Computed values

| crystal | space group | case | experimental value | functional | remark | result |
|---|---|---|---|---|---|---|
| B1 hafnium(III) nitride | - | +2% equibiaxial strain in (111) | unstrained HfN (Fm-3m): volume = 11.53 Å³/atom (diffraction) | PET-OMat-S (machine-learned potential) | - | volume 11.9 Å³/atom |
| half-Heusler PtScSn | - | - | - | MS-PBEl | - | energy of formation -1.09 eV/atom |
| Cd4HgS6Zn | P3m1 | - | - | Stillinger-Weber (force field) | - | lowest optical phonon at the zone centre (negative if imaginary) 37.58 cm⁻¹ |
| dititanium trisulfide (Ti2S3) | C2/m | - | - | HSE06 hybrid DFT | - | computed band gap 0.00 eV |
| CSi6Sn | P-42m | - | - | BLYP | - | lowest optical phonon at the zone centre (negative if imaginary) 108.4 cm⁻¹ |
| Ca2MgNP | P4/mmm | - | - | r2SCAN meta-GGA | doubtful: the gap is so narrow that the bands may be crossed or inverted | computed band gap 0.02 eV |
| AuMg3Si2Y3 | P-62m | - | - | WC | - | density of states within about 0.2 eV of the Fermi level 0.286 states/eV per atom |
| Al2GaMoSc2 | C2/m | sheared by +1.8% between the [010] and [100] axes | - | r2SCAN meta-GGA | - | lowest optical phonon at the zone centre (negative if imaginary) 130.9 cm⁻¹ |
| CuZn | P-6m2 | - | CuZn (Pm-3m): volume = 12.77 Å³/atom (diffraction) | CHGNet 0.3.0 (machine-learned potential) | - | volume 12.9 Å³/atom |
| LaNbO6Pb2 | I4/m | - | - | r2SCAN+rVV10 | - | mean electron mass 0.35 m_e |
| C4HfNbTi2 | Cmmm | - | - | DFT (PBEsol) | - | energy of formation -0.87 eV/atom |
| HfMnPtRh | F-43m | - | - | HSE06 hybrid DFT | - | volume 16.4 Å³/atom |